Within DD-r²SCANH+SOC, CaGaH5 (P21) is found to have a theoretical min. direct gap of 5.009 eV. Li2BiSbSe4 (P2/m) was studied in GGA-PBEsol, where its theoretical min. direct gap equals 0.679 eV. strontium zinc oxide (SrZnO2) (R-3m) ((10-10) biaxial strain, ε = -2%) was studied in r²SCAN, where its theoretical min. direct gap equals 3.503 eV. Experimentally, SrZnO2 (Pnma) has a band gap of 3.95 eV (nanostructure, optical absorption edge). Within HSE, Ga5As4Sb (Imm2) (lattice fixed to that of Al5As4Sb) is found to have a theoretical min. direct gap of 0.841 eV. Within vdW-DF-cx, Sr2CdCl6 (P-31m) (pressure: 1.5 GPa) is found to have a theoretical min. direct gap of 3.888 eV. Within SCAN, GeZr2TiO8 (Cmm2) (on the lattice of HfZr2TiO8) is found to have a theoretical min. direct gap of 2.521 eV. Within HSE, Ca2IrH5 (I4mm) is found to have a theoretical min. direct gap of 1.596 eV. Mg3CaO4 (Pmmm) was studied in SCAN0, where its theoretical min. direct gap equals 6.963 eV. Within HSE, Cd3Se2Te (P3m1) is found to have a theoretical min. direct gap of 0.959 eV. Within DFT-LDA, Ba2Ca2SiGeS8 (Pm) is found to have a theoretical min. direct gap of 2.503 eV. Within GGA-PBEsol, Mg2CdZnTe4 (P-4m2) (at 6 GPa) is found to have a theoretical min. direct gap of 1.817 eV. Within GFN1-xTB (tight binding), SnGe3Si6 (I-4m2) (remark: doubtful: the gap is so narrow that the bands may be crossed or inverted) is found to have a theoretical min. direct gap of 0.106 eV.